HSE06@PBE predicts that Ga3AlO6 [R3] has a computed E_g^dir of 4.803 eV. Experiment gives Al0.5Ga1.5O3 (alloy, monoclinic beta, C2/m) a band gap of 5.15 eV (film, XPS energy loss onset).